compound; space group; system; functional; remark; cell volume per atom [A^3/atom]; expt.
C4H11NO2S; Pmn21; -; rVV10; doubtful: two programs disagree under rVV10; 8.5; volume = 8.89 Å³/atom (100 K, diffraction)
Zn2Hg2Se3S; Pm; -; DFT-r2SCAN; -; 25.1; -
GeSc2S2Te2; Imm2; -; PET-OMAD-S (machine-learned potential); -; 24.0; -
CaBiF6; P3; -; DFT-PBEsol; -; 19.9; -
nickel nitride (Ni3N); P6322; +2% biaxial strain in the (10-10) plane; DFT-PBEsol; -; 9.7; -
InSeS; C2/m; -; DFT (LDA); -; 22.4; -
CoPd4Ni2Au; P4mm; -; MACE-MPA-0 (machine-learned potential); -; 14.2; -
Pb2Cd3SnTe6; P3m1; -; DFT-PBEsol; -; 29.7; -
WMoRuCu; Pmm2; -; PET-MAD-S 1.6 (machine-learned potential); -; 14.2; -
LaSb; P63/mmc; -; BLYP; -; 38.3; LaSb (Fm-3m): volume = 34.35 Å³/atom (diffraction)
Ta2RuCo; P4/mmm; at 12 GPa; SevenNet-l3i5 (machine-learned potential); -; 14.5; -
NpRh2Ge2; I4/mmm; +1% biaxial strain in the (110) plane; CHGNet 0.3.0 (machine-learned potential); -; 18.1; -